Relaxed structures from a DFT study of interstitial Ag in Ga2O3 (R-3c)

They can include metastable forms and reference structures, such as a clean host or a free molecule. Learned potentials proposed many of the starting structures, and made any amorphous part.

A periodic cell (AgGa32O48, charge +1), relaxed in r2SCAN:
81
Lattice="-4.9855 -8.6352 0 -9.971 0 0 -4.9855 -2.8784 -8.9624" pbc="T T T"
Ga -9.985 -8.659 -8.688
Ga -12.477 -4.3 -8.679
Ga -7.461 -4.323 -8.678
Ga -14.954 -8.64 -8.487
O -11.711 -8.792 -7.859
O -9.179 -7.068 -7.941
O -11.512 -5.808 -7.948
O -6.466 -5.749 -7.87
O -9.244 -4.418 -7.935
O -11.733 -2.731 -7.858
O -13.968 -10.097 -7.797
O -9.003 -10.065 -7.83
O -16.709 -8.768 -7.8
O -14.193 -7.054 -7.804
O -14.187 -4.442 -7.827
O -6.727 -2.765 -7.824
Ga -12.464 -7.233 -7.018
Ga -7.455 -7.176 -7.037
Ga -10.006 -2.878 -7.02
Ga -4.982 -2.879 -7.018
Ga -9.996 -5.771 -6.79
Ga -17.463 -10.06 -6.41
Ga -12.468 -10.1 -6.412
Ga -14.938 -5.755 -6.418
O -8.091 -5.825 -5.764
O -10.853 -4.138 -5.756
O -10.957 -7.299 -5.715
O -15.715 -10.193 -5.595
O -10.743 -10.234 -5.598
O -13.225 -8.525 -5.599
O -8.247 -8.475 -5.586
O -15.913 -7.206 -5.602
O -13.194 -5.899 -5.586
O -5.693 -4.188 -5.601
O -8.483 -2.91 -5.574
O -13.461 -2.845 -5.596
Ga -9.978 -8.692 -4.778
Ga -14.949 -8.633 -4.776
Ga -12.516 -4.287 -4.789
Ga -7.397 -4.285 -4.787
Ag -9.876 -5.698 -4.478
Ga -12.512 -7.219 -4.177
Ga -7.418 -7.242 -4.187
Ga -4.977 -2.874 -4.186
Ga -9.964 -2.797 -4.166
O -6.476 -8.67 -3.364
O -11.463 -8.615 -3.376
O -14.233 -7.32 -3.365
O -6.763 -5.619 -3.384
O -4.019 -4.319 -3.366
O -11.697 -3.036 -3.381
O -6.704 -2.994 -3.364
O -9.192 -1.265 -3.361
O -4.219 -1.327 -3.36
O -9.113 -7.403 -3.231
O -11.8 -5.683 -3.239
O -8.997 -4.155 -3.181
Ga -5.009 -5.763 -2.554
Ga -2.476 -1.455 -2.545
Ga -7.471 -1.422 -2.546
Ga -9.997 -5.772 -2.169
Ga -9.94 -8.654 -1.938
Ga -14.955 -8.635 -1.943
Ga -12.49 -4.341 -1.943
Ga -7.493 -4.289 -1.929
O -5.753 -4.47 -1.166
O -3.235 -2.755 -1.16
O -5.976 -1.429 -1.158
O -13.217 -8.754 -1.132
O -8.212 -8.789 -1.098
O -5.761 -7.074 -1.136
O -13.47 -5.771 -1.105
O -8.229 -2.719 -1.094
O -10.941 -1.45 -1.135
O -10.709 -7.117 -1.019
O -8.45 -5.728 -1.025
O -10.781 -4.46 -1.017
Ga -4.988 -2.885 -0.472
Ga -12.49 -7.2 -0.275
Ga -7.471 -7.22 -0.278
Ga -9.962 -2.865 -0.285

A periodic cell (AgGa32O48, charge -1), relaxed in r2SCAN with forces of up to 0.12 eV/Å left:
81
Lattice="-4.9855 -8.6352 0 -9.971 0 0 -4.9855 -2.8784 -8.9624" pbc="T T T"
Ga -14.968 -8.642 -8.668
Ga -12.436 -4.315 -8.687
Ga -7.456 -4.291 -8.622
Ga -9.968 -8.621 -8.516
O -6.517 -5.882 -8.022
O -14.155 -7.062 -7.913
O -14.193 -4.425 -7.943
O -6.766 -2.633 -7.932
O -8.976 -10.074 -7.782
O -14.004 -10.048 -7.83
O -16.687 -8.779 -7.823
O -11.721 -8.721 -7.808
O -9.211 -7.04 -7.792
O -11.463 -5.73 -7.836
O -9.191 -4.421 -7.797
O -11.717 -2.755 -7.822
Ga -12.45 -7.158 -6.994
Ga -7.477 -7.216 -6.996
Ga -5.025 -2.866 -7.044
Ga -9.985 -2.847 -7.01
Ga -14.97 -5.782 -6.752
Ga -17.471 -10.087 -6.38
Ga -12.475 -10.029 -6.448
Ga -9.975 -5.733 -6.4
O -6.107 -4.177 -6.187
O -15.93 -7.243 -5.664
O -15.742 -10.201 -5.584
O -10.743 -10.192 -5.592
O -13.233 -8.48 -5.591
O -8.253 -8.506 -5.578
O -10.952 -7.178 -5.594
O -13.188 -5.864 -5.636
O -8.245 -5.906 -5.567
O -10.72 -4.168 -5.584
O -13.481 -2.904 -5.571
O -8.521 -2.78 -5.61
Ga -7.574 -4.218 -4.888
Ga -14.964 -8.64 -4.774
Ga -9.999 -8.612 -4.777
Ga -12.436 -4.298 -4.728
Ag -5.307 -5.25 -4.479
Ga -12.46 -7.188 -4.176
Ga -9.984 -2.843 -4.171
Ga -7.532 -7.213 -4.144
Ga -4.944 -2.765 -4.097
O -11.484 -8.636 -3.363
O -6.485 -8.628 -3.361
O -9.268 -7.316 -3.356
O -11.708 -5.621 -3.358
O -8.988 -4.304 -3.392
O -6.731 -3.01 -3.368
O -9.212 -1.292 -3.351
O -14.163 -7.333 -3.299
O -11.671 -2.958 -3.331
O -4.206 -1.232 -3.337
O -3.87 -4.181 -3.15
O -6.842 -5.86 -3
Ga -9.971 -5.741 -2.553
Ga -7.471 -1.433 -2.544
Ga -2.482 -1.407 -2.505
Ga -4.922 -5.816 -2.225
Ga -7.465 -4.346 -1.954
Ga -14.929 -8.638 -1.946
Ga -9.974 -8.607 -1.931
Ga -12.436 -4.272 -1.871
O -10.697 -4.46 -1.165
O -8.203 -2.755 -1.157
O -13.193 -8.763 -1.114
O -8.234 -8.734 -1.134
O -10.745 -7.064 -1.111
O -8.504 -5.738 -1.07
O -3.237 -2.686 -1.073
O -10.947 -1.41 -1.128
O -5.941 -1.432 -1.111
O -5.659 -7.111 -0.983
O -13.396 -5.729 -0.995
O -5.739 -4.444 -1.034
Ga -9.95 -2.87 -0.446
Ga -7.485 -7.169 -0.325
Ga -4.962 -2.856 -0.266
Ga -12.444 -7.214 -0.25

A periodic cell (AgGa32O48, atomic moments summing to 0.9 μB), relaxed in r2SCAN with forces of up to 0.18 eV/Å left:
81
Lattice="-4.9855 -8.6352 0 -9.971 0 0 -4.9855 -2.8784 -8.9624" pbc="T T T"
Ga -14.97 -8.64 -8.673
Ga -12.443 -4.311 -8.689
Ga -7.476 -4.291 -8.647
Ga -9.969 -8.622 -8.512
O -6.525 -5.845 -7.989
O -14.145 -7.062 -7.932
O -14.206 -4.416 -7.939
O -6.763 -2.677 -7.894
O -8.978 -10.073 -7.785
O -14 -10.049 -7.831
O -16.686 -8.776 -7.826
O -11.718 -8.739 -7.804
O -9.217 -7.039 -7.791
O -11.47 -5.728 -7.841
O -9.202 -4.421 -7.807
O -11.723 -2.755 -7.816
Ga -5.025 -2.863 -7.054
Ga -12.444 -7.167 -7.01
Ga -7.481 -7.214 -7.01
Ga -9.986 -2.848 -7.013
Ga -14.967 -5.791 -6.766
Ga -17.473 -10.084 -6.389
Ga -12.474 -10.037 -6.436
Ga -9.967 -5.729 -6.408
O -6.036 -4.16 -6.036
O -15.927 -7.245 -5.677
O -13.182 -5.853 -5.657
O -15.748 -10.201 -5.585
O -10.734 -10.186 -5.585
O -13.232 -8.474 -5.59
O -8.252 -8.502 -5.584
O -10.953 -7.169 -5.594
O -8.227 -5.893 -5.565
O -10.714 -4.17 -5.584
O -13.502 -2.908 -5.567
O -8.514 -2.788 -5.607
Ga -7.583 -4.227 -4.859
Ga -14.962 -8.647 -4.775
Ga -9.994 -8.599 -4.774
Ga -12.425 -4.29 -4.742
Ag -5.208 -5.341 -4.466
Ga -12.457 -7.193 -4.174
Ga -7.532 -7.22 -4.152
Ga -9.983 -2.842 -4.177
Ga -4.94 -2.734 -4.113
O -11.483 -8.641 -3.364
O -6.479 -8.621 -3.361
O -9.265 -7.304 -3.357
O -11.731 -5.61 -3.353
O -8.988 -4.298 -3.381
O -6.704 -3.046 -3.405
O -9.203 -1.297 -3.353
O -14.162 -7.329 -3.286
O -11.68 -2.966 -3.337
O -4.197 -1.219 -3.339
O -3.923 -4.146 -3.174
O -6.833 -5.805 -3.069
Ga -9.979 -5.738 -2.545
Ga -7.461 -1.445 -2.549
Ga -2.48 -1.407 -2.51
Ga -4.947 -5.824 -2.187
Ga -14.927 -8.648 -1.936
Ga -9.975 -8.606 -1.93
Ga -12.443 -4.272 -1.885
Ga -7.482 -4.346 -1.932
O -10.706 -4.453 -1.158
O -8.205 -2.747 -1.168
O -13.191 -8.76 -1.113
O -8.237 -8.737 -1.126
O -10.748 -7.06 -1.115
O -8.494 -5.753 -1.085
O -3.245 -2.699 -1.083
O -10.951 -1.418 -1.135
O -5.947 -1.44 -1.131
O -5.683 -7.125 -0.98
O -13.401 -5.715 -1
O -5.758 -4.447 -1.03
Ga -9.954 -2.869 -0.44
Ga -12.451 -7.208 -0.254
Ga -7.494 -7.178 -0.299
Ga -4.97 -2.858 -0.269

A periodic cell (AgGa32O48, charge +2, atomic moments summing to 0.9 μB), relaxed in r2SCAN with forces of up to 0.11 eV/Å left:
81
Lattice="-4.9855 -8.6352 0 -9.971 0 0 -4.9855 -2.8784 -8.9624" pbc="T T T"
Ga -9.979 -8.665 -8.687
Ga -12.465 -4.307 -8.683
Ga -7.45 -4.309 -8.696
Ga -14.942 -8.627 -8.458
O -9.144 -7.073 -7.972
O -9.232 -4.386 -7.954
O -11.483 -5.798 -7.938
O -6.464 -5.737 -7.864
O -13.95 -10.08 -7.793
O -8.991 -10.074 -7.825
O -16.697 -8.786 -7.796
O -11.694 -8.77 -7.835
O -14.179 -7.042 -7.79
O -14.172 -4.447 -7.83
O -11.713 -2.763 -7.821
O -6.725 -2.755 -7.835
Ga -7.432 -7.184 -7.051
Ga -12.444 -7.207 -7.01
Ga -9.975 -2.865 -7.02
Ga -4.98 -2.886 -7.026
Ga -9.907 -5.767 -6.845
Ga -17.46 -10.072 -6.409
Ga -12.462 -10.09 -6.415
Ga -14.921 -5.755 -6.416
O -8.122 -5.823 -5.776
O -10.882 -7.266 -5.703
O -10.803 -4.216 -5.662
O -15.707 -10.218 -5.599
O -10.744 -10.246 -5.6
O -13.203 -8.509 -5.586
O -8.236 -8.479 -5.589
O -15.909 -7.208 -5.611
O -13.173 -5.903 -5.562
O -5.685 -4.191 -5.606
O -8.485 -2.905 -5.58
O -13.459 -2.849 -5.584
Ga -9.964 -8.728 -4.8
Ga -14.947 -8.643 -4.781
Ga -7.396 -4.292 -4.823
Ga -12.544 -4.281 -4.749
Ag -9.975 -5.761 -4.482
Ga -7.397 -7.235 -4.212
Ga -4.996 -2.876 -4.18
Ga -9.976 -2.791 -4.163
Ga -12.548 -7.226 -4.136
O -6.483 -8.668 -3.378
O -11.456 -8.611 -3.383
O -14.258 -7.326 -3.354
O -6.767 -5.614 -3.397
O -11.705 -3.037 -3.372
O -6.739 -3.008 -3.374
O -9.198 -1.272 -3.361
O -4.234 -1.299 -3.363
O -9.138 -7.299 -3.298
O -9.058 -4.255 -3.263
O -4.032 -4.309 -3.35
O -11.82 -5.694 -3.184
Ga -2.482 -1.444 -2.553
Ga -5.019 -5.762 -2.544
Ga -7.479 -1.425 -2.546
Ga -10.028 -5.748 -2.117
Ga -7.494 -4.309 -1.95
Ga -14.962 -8.63 -1.935
Ga -9.966 -8.65 -1.942
Ga -12.506 -4.333 -1.91
O -5.761 -4.473 -1.17
O -3.243 -2.731 -1.166
O -5.99 -1.436 -1.169
O -13.215 -8.762 -1.127
O -8.228 -8.753 -1.141
O -5.768 -7.069 -1.131
O -13.477 -5.779 -1.097
O -8.247 -2.746 -1.127
O -10.949 -1.442 -1.136
O -10.708 -7.128 -1.008
O -8.456 -5.717 -1.023
O -10.794 -4.442 -0.99
Ga -4.998 -2.889 -0.504
Ga -12.49 -7.207 -0.266
Ga -7.474 -7.209 -0.278
Ga -9.961 -2.85 -0.273

A periodic cell (AgGa32O48, charge +5), relaxed in r2SCAN:
81
Lattice="-4.9855 -8.6352 0 -9.971 0 0 -4.9855 -2.8784 -8.9624" pbc="T T T"
Ga -14.964 -8.647 -8.683
Ga -12.444 -4.287 -8.682
Ga -7.507 -4.288 -8.683
Ga -9.978 -8.617 -8.391
O -14.12 -7.059 -7.98
O -6.558 -5.81 -7.973
O -14.239 -4.348 -7.973
O -13.97 -10.049 -7.836
O -8.94 -10.037 -7.782
O -11.726 -8.804 -7.781
O -16.647 -8.709 -7.762
O -9.267 -7.008 -7.78
O -11.548 -5.71 -7.758
O -9.219 -4.443 -7.834
O -6.724 -2.794 -7.763
O -11.728 -2.722 -7.833
Ga -12.448 -7.227 -7.052
Ga -4.961 -2.816 -7.054
Ga -7.539 -7.174 -7.049
Ga -14.961 -5.741 -6.952
Ga -9.978 -2.86 -7.047
Ga -17.447 -10.066 -6.4
Ga -12.483 -10.059 -6.403
Ga -9.974 -5.724 -6.4
O -15.739 -10.235 -5.589
O -10.728 -10.218 -5.6
O -8.22 -8.47 -5.597
O -13.221 -8.432 -5.563
O -10.988 -7.167 -5.595
O -15.762 -7.147 -5.629
O -8.195 -5.902 -5.561
O -13.341 -5.724 -5.627
O -5.815 -4.338 -5.62
O -10.681 -4.162 -5.588
O -13.503 -2.882 -5.56
O -8.5 -2.815 -5.588
Ga -14.94 -8.752 -4.794
Ga -9.98 -8.618 -4.781
Ga -12.363 -4.208 -4.793
Ga -7.618 -4.249 -4.794
Ag -4.993 -5.738 -4.473
Ga -7.595 -7.267 -4.153
Ga -12.338 -7.225 -4.155
Ga -9.979 -2.856 -4.166
Ga -5.015 -2.722 -4.155
O -11.458 -8.659 -3.358
O -6.454 -8.594 -3.387
O -9.276 -7.313 -3.358
O -11.76 -5.574 -3.386
O -8.969 -4.307 -3.352
O -6.734 -3.044 -3.386
O -4.216 -1.24 -3.359
O -14.14 -7.137 -3.326
O -6.616 -5.752 -3.319
O -4.193 -4.328 -3.321
O -11.737 -3.006 -3.349
O -9.226 -1.257 -3.349
Ga -9.981 -5.75 -2.546
Ga -7.47 -1.418 -2.545
Ga -2.509 -1.411 -2.543
Ga -4.992 -5.742 -1.995
Ga -14.991 -8.664 -1.897
Ga -9.978 -8.618 -1.9
Ga -12.417 -4.306 -1.899
Ga -7.506 -4.252 -1.897
O -13.23 -8.686 -1.181
O -8.406 -5.769 -1.188
O -10.69 -4.472 -1.166
O -3.307 -2.771 -1.184
O -8.228 -2.675 -1.168
O -11.013 -1.442 -1.165
O -8.228 -8.758 -1.113
O -10.735 -7.035 -1.112
O -5.984 -1.431 -1.111
O -5.715 -7.134 -0.974
O -13.396 -5.671 -0.973
O -5.833 -4.421 -0.97
Ga -9.975 -2.864 -0.558
Ga -12.446 -7.194 -0.264
Ga -7.51 -7.196 -0.266
Ga -4.988 -2.835 -0.264

A periodic cell (AgGa32O48, charge +4, atomic moments summing to 0.9 μB), relaxed in r2SCAN:
81
Lattice="-4.9855 -8.6352 0 -9.971 0 0 -4.9855 -2.8784 -8.9624" pbc="T T T"
Ga -9.977 -8.657 -8.692
Ga -12.485 -4.299 -8.69
Ga -7.455 -4.295 -8.699
Ga -14.961 -8.614 -8.421
O -9.139 -7.065 -7.986
O -11.517 -5.805 -7.96
O -9.246 -4.353 -7.981
O -8.988 -10.062 -7.835
O -13.933 -10.043 -7.794
O -16.71 -8.797 -7.79
O -11.669 -8.726 -7.789
O -14.221 -7.02 -7.792
O -6.518 -5.722 -7.817
O -14.192 -4.446 -7.842
O -11.711 -2.789 -7.786
O -6.739 -2.733 -7.842
Ga -7.454 -7.203 -7.055
Ga -9.952 -2.825 -7.059
Ga -12.496 -7.181 -7.04
Ga -4.988 -2.873 -7.048
Ga -9.937 -5.742 -6.924
Ga -17.468 -10.066 -6.411
Ga -12.461 -10.073 -6.414
Ga -14.944 -5.738 -6.418
O -8.239 -5.768 -5.722
O -15.71 -10.226 -5.61
O -10.75 -10.24 -5.598
O -13.194 -8.479 -5.595
O -8.238 -8.453 -5.577
O -15.945 -7.186 -5.611
O -10.799 -7.169 -5.634
O -13.179 -5.906 -5.566
O -10.793 -4.321 -5.622
O -5.689 -4.174 -5.606
O -8.509 -2.892 -5.58
O -13.474 -2.832 -5.589
Ga -9.958 -8.748 -4.797
Ga -14.955 -8.629 -4.79
Ga -12.589 -4.267 -4.775
Ga -7.384 -4.246 -4.828
Ag -9.979 -5.748 -4.482
Ga -7.368 -7.23 -4.192
Ga -5 -2.866 -4.177
Ga -9.997 -2.748 -4.169
Ga -12.572 -7.252 -4.138
O -6.481 -8.665 -3.377
O -11.446 -8.605 -3.386
O -14.267 -7.322 -3.36
O -6.777 -5.591 -3.4
O -4.011 -4.31 -3.355
O -11.718 -3.043 -3.39
O -6.761 -3.017 -3.372
O -9.205 -1.257 -3.369
O -4.245 -1.27 -3.357
O -9.163 -7.175 -3.343
O -9.157 -4.328 -3.332
O -11.718 -5.729 -3.244
Ga -7.495 -1.424 -2.552
Ga -2.486 -1.43 -2.556
Ga -5.012 -5.759 -2.549
Ga -10.021 -5.754 -2.042
Ga -10.002 -8.67 -1.908
Ga -14.968 -8.624 -1.919
Ga -12.505 -4.291 -1.91
Ga -7.458 -4.318 -1.926
O -8.244 -8.708 -1.18
O -5.733 -4.477 -1.174
O -8.284 -2.773 -1.178
O -3.246 -2.698 -1.176
O -6.022 -1.452 -1.172
O -13.217 -8.764 -1.125
O -5.763 -7.05 -1.125
O -13.437 -5.775 -1.149
O -10.966 -1.436 -1.131
O -10.708 -7.144 -0.984
O -8.439 -5.691 -1.006
O -10.818 -4.431 -0.98
Ga -4.995 -2.882 -0.546
Ga -12.499 -7.204 -0.267
Ga -7.471 -7.197 -0.276
Ga -9.976 -2.843 -0.274

A periodic cell (AgGa32O48, charge +4, atomic moments summing to 0.9 μB), relaxed in r2SCAN:
81
Lattice="-4.9855 -8.6352 0 -9.971 0 0 -4.9855 -2.8784 -8.9624" pbc="T T T"
Ga -17.488 -10.067 -8.831
Ga -14.994 -8.633 -8.708
Ga -10.017 -8.631 -8.698
Ga -12.487 -4.318 -8.693
Ga -7.515 -4.31 -8.679
O -11.763 -8.791 -7.951
O -14.275 -7.035 -7.964
O -14.036 -10.079 -7.899
O -9.224 -7.082 -7.903
O -11.469 -5.75 -7.946
O -6.539 -5.768 -7.894
O -14.243 -4.392 -7.944
O -9.252 -4.43 -7.876
O -6.741 -2.734 -7.894
O -9.066 -10.005 -7.757
O -16.663 -8.751 -7.755
O -11.772 -2.798 -7.746
Ga -12.515 -7.179 -7.387
Ga -7.517 -7.177 -7.018
Ga -9.988 -2.874 -7.018
Ga -5.027 -2.879 -7.026
Ga -12.475 -10.121 -6.512
Ga -15.064 -5.731 -6.519
Ga -9.965 -5.706 -6.505
Ga -17.478 -10.06 -6.24
O -13.231 -5.682 -5.935
O -13.371 -8.499 -5.847
O -10.9 -7.293 -5.84
O -15.733 -10.233 -5.573
O -10.8 -10.179 -5.592
O -8.242 -8.474 -5.572
O -15.936 -7.168 -5.598
O -8.269 -5.889 -5.635
O -10.753 -4.22 -5.594
O -5.777 -4.175 -5.644
O -8.493 -2.859 -5.63
O -13.52 -2.847 -5.586
Ga -15.04 -8.65 -4.8
Ga -9.961 -8.671 -4.785
Ga -7.513 -4.311 -4.835
Ga -12.495 -4.247 -4.833
Ag -12.496 -7.173 -4.684
Ga -7.518 -7.178 -4.205
Ga -9.982 -2.868 -4.198
Ga -5.022 -2.896 -4.207
O -6.497 -8.614 -3.378
O -9.275 -7.347 -3.375
O -14.121 -7.241 -3.413
O -11.698 -5.774 -3.418
O -6.782 -5.623 -3.393
O -3.987 -4.35 -3.392
O -8.995 -4.285 -3.396
O -6.728 -3.052 -3.388
O -11.737 -3.035 -3.387
O -9.234 -1.256 -3.372
O -4.269 -1.312 -3.38
O -11.566 -8.647 -3.302
Ga -9.898 -5.723 -2.596
Ga -5.082 -5.702 -2.594
Ga -7.506 -1.548 -2.584
Ga -2.523 -1.437 -2.578
Ga -12.468 -7.225 -2.267
Ga -7.5 -4.322 -1.983
Ga -15.054 -8.695 -1.926
Ga -9.941 -8.691 -1.937
Ga -12.508 -4.227 -1.945
O -8.232 -8.766 -1.156
O -5.724 -7.05 -1.192
O -13.324 -5.833 -1.181
O -8.51 -5.769 -1.164
O -10.765 -4.496 -1.211
O -5.739 -4.47 -1.163
O -8.262 -2.73 -1.164
O -3.301 -2.72 -1.152
O -11.012 -1.479 -1.162
O -6.029 -1.431 -1.152
O -13.264 -8.605 -1.147
O -10.879 -7.15 -1.136
Ga -7.491 -7.201 -0.366
Ga -10.017 -2.89 -0.37
Ga -5.016 -2.866 -0.349

A periodic cell (AgGa32O48, charge +3, atomic moments summing to 1.9 μB), relaxed in r2SCAN with forces of up to 0.12 eV/Å left:
81
Lattice="-4.9855 -8.6352 0 -9.971 0 0 -4.9855 -2.8784 -8.9624" pbc="T T T"
Ga -17.481 -10.071 -8.841
Ga -14.982 -8.617 -8.695
Ga -10.016 -8.634 -8.695
Ga -12.484 -4.327 -8.694
Ga -7.51 -4.313 -8.691
O -11.763 -8.798 -7.954
O -14.249 -7.022 -7.953
O -11.469 -5.76 -7.954
O -14.049 -10.109 -7.944
O -9.192 -7.08 -7.944
O -6.529 -5.757 -7.885
O -14.24 -4.387 -7.945
O -9.248 -4.44 -7.884
O -6.748 -2.743 -7.886
O -9.058 -10.013 -7.753
O -16.654 -8.757 -7.753
O -11.771 -2.805 -7.751
Ga -12.493 -7.195 -7.325
Ga -7.506 -7.177 -7.026
Ga -9.989 -2.885 -7.026
Ga -5.029 -2.883 -7.026
Ga -12.486 -10.125 -6.512
Ga -15.035 -5.734 -6.512
Ga -9.96 -5.723 -6.512
Ga -17.478 -10.072 -6.239
O -13.416 -8.567 -5.895
O -10.837 -7.309 -5.894
O -13.221 -5.707 -5.896
O -15.733 -10.24 -5.582
O -10.798 -10.189 -5.598
O -8.235 -8.479 -5.58
O -15.933 -7.165 -5.597
O -8.259 -5.89 -5.641
O -10.751 -4.231 -5.597
O -5.772 -4.181 -5.641
O -13.512 -2.864 -5.58
O -8.496 -2.877 -5.64
Ga -9.967 -8.659 -4.807
Ga -15.021 -8.647 -4.809
Ga -12.49 -4.277 -4.808
Ga -7.51 -4.315 -4.834
Ag -12.49 -7.192 -4.681
Ga -7.52 -7.181 -4.209
Ga -9.986 -2.866 -4.207
Ga -5.019 -2.893 -4.207
O -6.515 -8.621 -3.391
O -9.285 -7.33 -3.381
O -6.796 -5.619 -3.393
O -8.995 -4.275 -3.394
O -4.005 -4.347 -3.384
O -11.735 -3.017 -3.39
O -6.732 -3.042 -3.392
O -9.234 -1.264 -3.381
O -4.276 -1.301 -3.389
O -11.578 -8.633 -3.32
O -14.197 -7.266 -3.323
O -11.703 -5.68 -3.32
Ga -9.914 -5.701 -2.587
Ga -5.099 -5.706 -2.586
Ga -7.511 -1.534 -2.585
Ga -2.526 -1.434 -2.581
Ga -12.493 -7.193 -2.287
Ga -7.506 -4.313 -1.98
Ga -12.483 -4.245 -1.95
Ga -15.053 -8.657 -1.949
Ga -9.95 -8.674 -1.949
O -8.239 -8.769 -1.168
O -5.754 -7.047 -1.163
O -13.337 -5.829 -1.151
O -8.516 -5.761 -1.167
O -10.751 -4.469 -1.164
O -5.749 -4.465 -1.168
O -8.261 -2.72 -1.167
O -3.289 -2.722 -1.167
O -11.002 -1.456 -1.167
O -6.021 -1.429 -1.161
O -13.255 -8.607 -1.149
O -10.893 -7.145 -1.147
Ga -7.51 -7.204 -0.359
Ga -10.013 -2.869 -0.358
Ga -5.005 -2.871 -0.358

A periodic cell (AgGa32O48, charge +5), relaxed in r2SCAN with forces of up to 0.12 eV/Å left:
81
Lattice="-4.9855 -8.6352 0 -9.971 0 0 -4.9855 -2.8784 -8.9624" pbc="T T T"
Ga -17.481 -10.071 -8.821
Ga -14.992 -8.632 -8.706
Ga -10.001 -8.635 -8.704
Ga -12.493 -4.307 -8.704
Ga -7.509 -4.314 -8.664
O -11.746 -8.804 -7.958
O -14.269 -7.037 -7.958
O -11.473 -5.735 -7.958
O -14.03 -10.072 -7.891
O -9.239 -7.082 -7.885
O -6.536 -5.779 -7.891
O -14.218 -4.424 -7.885
O -9.262 -4.423 -7.89
O -6.728 -2.738 -7.893
O -9.061 -10.017 -7.755
O -16.657 -8.753 -7.755
O -11.767 -2.803 -7.752
Ga -12.497 -7.191 -7.449
Ga -7.519 -7.182 -7.016
Ga -9.987 -2.869 -7.015
Ga -5.022 -2.889 -7.014
Ga -12.463 -10.137 -6.516
Ga -15.064 -5.748 -6.512
Ga -9.959 -5.691 -6.513
Ga -17.478 -10.073 -6.24
O -13.371 -8.505 -5.857
O -10.91 -7.297 -5.851
O -13.193 -5.775 -5.853
O -15.736 -10.244 -5.573
O -10.792 -10.185 -5.592
O -8.23 -8.48 -5.573
O -15.934 -7.175 -5.592
O -8.272 -5.892 -5.634
O -10.758 -4.226 -5.59
O -5.765 -4.189 -5.633
O -13.515 -2.86 -5.573
O -8.492 -2.863 -5.633
Ga -15.055 -8.662 -4.801
Ga -9.937 -8.683 -4.802
Ga -7.511 -4.314 -4.839
Ga -12.484 -4.236 -4.8
Ag -12.491 -7.192 -4.691
Ga -7.518 -7.176 -4.201
Ga -9.981 -2.871 -4.197
Ga -5.025 -2.896 -4.198
O -11.666 -8.578 -3.434
O -6.5 -8.612 -3.371
O -9.289 -7.354 -3.375
O -14.104 -7.22 -3.437
O -11.705 -5.786 -3.43
O -6.788 -5.617 -3.394
O -8.996 -4.283 -3.394
O -3.983 -4.343 -3.376
O -11.734 -3.034 -3.371
O -6.737 -3.037 -3.392
O -4.29 -1.295 -3.37
O -9.248 -1.249 -3.374
Ga -9.896 -5.72 -2.598
Ga -5.094 -5.687 -2.596
Ga -7.529 -1.54 -2.595
Ga -2.525 -1.435 -2.575
Ga -12.492 -7.195 -2.249
Ga -7.506 -4.313 -1.988
Ga -15.066 -8.706 -1.916
Ga -9.9 -8.663 -1.92
Ga -12.514 -4.211 -1.92
O -13.267 -8.606 -1.16
O -10.887 -7.158 -1.158
O -5.709 -7.044 -1.208
O -13.327 -5.819 -1.162
O -8.511 -5.767 -1.16
O -10.768 -4.506 -1.212
O -5.747 -4.459 -1.16
O -8.265 -2.72 -1.159
O -6.043 -1.393 -1.208
O -8.21 -8.76 -1.147
O -3.31 -2.704 -1.144
O -11.008 -1.486 -1.145
Ga -7.475 -7.194 -0.37
Ga -10.018 -2.902 -0.367
Ga -5.031 -2.847 -0.367

A periodic cell (AgGa32O48, charge +3, atomic moments summing to 1.9 μB), relaxed in r2SCAN:
81
Lattice="-4.9855 -8.6352 0 -9.971 0 0 -4.9855 -2.8784 -8.9624" pbc="T T T"
Ga -9.986 -8.661 -8.65
Ga -14.958 -8.64 -8.652
Ga -7.508 -4.322 -8.652
O -11.59 -5.811 -7.929
O -14.211 -4.363 -7.913
O -11.64 -2.815 -7.926
O -8.969 -10.109 -7.812
O -13.965 -10.047 -7.839
O -16.708 -8.787 -7.838
O -11.699 -8.816 -7.838
O -9.24 -7.07 -7.838
O -14.217 -7.035 -7.815
O -6.503 -5.762 -7.841
O -9.268 -4.479 -7.814
O -6.784 -2.758 -7.835
Ga -12.489 -7.313 -7.039
Ga -7.491 -7.208 -7.018
Ga -9.891 -2.844 -7.036
Ga -5.087 -2.829 -7.032
Ag -12.475 -4.326 -6.718
Ga -12.479 -10.086 -6.42
Ga -17.458 -9.98 -6.404
Ga -15.064 -5.806 -6.411
Ga -9.897 -5.826 -6.406
O -15.728 -10.258 -5.63
O -10.732 -10.221 -5.601
O -13.237 -8.505 -5.604
O -8.273 -8.477 -5.603
O -15.976 -7.242 -5.604
O -11.005 -7.181 -5.629
O -8.201 -5.902 -5.605
O -5.722 -4.177 -5.622
O -8.485 -2.896 -5.603
O -13.318 -5.837 -5.511
O -10.749 -4.3 -5.515
O -13.369 -2.847 -5.512
Ga -14.987 -8.652 -4.791
Ga -9.989 -8.627 -4.79
Ga -7.481 -4.338 -4.789
Ga -12.484 -4.326 -4.312
Ga -12.484 -7.221 -4.169
Ga -7.494 -7.206 -4.162
Ga -9.968 -2.882 -4.167
Ga -5.02 -2.876 -4.163
O -6.511 -8.653 -3.368
O -11.47 -8.64 -3.413
O -14.224 -7.313 -3.383
O -9.238 -7.331 -3.367
O -6.732 -5.63 -3.366
O -9.019 -4.347 -3.385
O -6.754 -3.042 -3.41
O -9.248 -1.292 -3.413
O -4.222 -1.321 -3.383
O -11.756 -5.695 -3.234
O -4.059 -4.271 -3.232
O -11.654 -3.012 -3.238
Ga -7.495 -1.445 -2.768
Ga -9.964 -5.776 -2.514
Ga -5.022 -5.783 -2.512
Ga -2.51 -1.426 -2.513
Ga -14.992 -8.638 -1.967
Ga -9.969 -8.633 -1.967
Ga -7.491 -4.35 -1.967
Ga -12.482 -4.334 -1.709
O -13.204 -8.723 -1.24
O -8.324 -2.768 -1.24
O -5.945 -1.51 -1.245
O -8.257 -8.785 -1.112
O -10.736 -7.102 -1.096
O -5.75 -7.084 -1.113
O -13.493 -5.773 -1.064
O -8.475 -5.76 -1.112
O -10.727 -4.488 -1.069
O -5.781 -4.458 -1.094
O -3.25 -2.736 -1.067
O -10.954 -1.432 -1.094
Ga -12.477 -7.191 -0.311
Ga -7.493 -7.209 -0.316
Ga -10.011 -2.901 -0.314
Ga -4.984 -2.905 -0.314
Ga -7.491 -1.46 -0.166
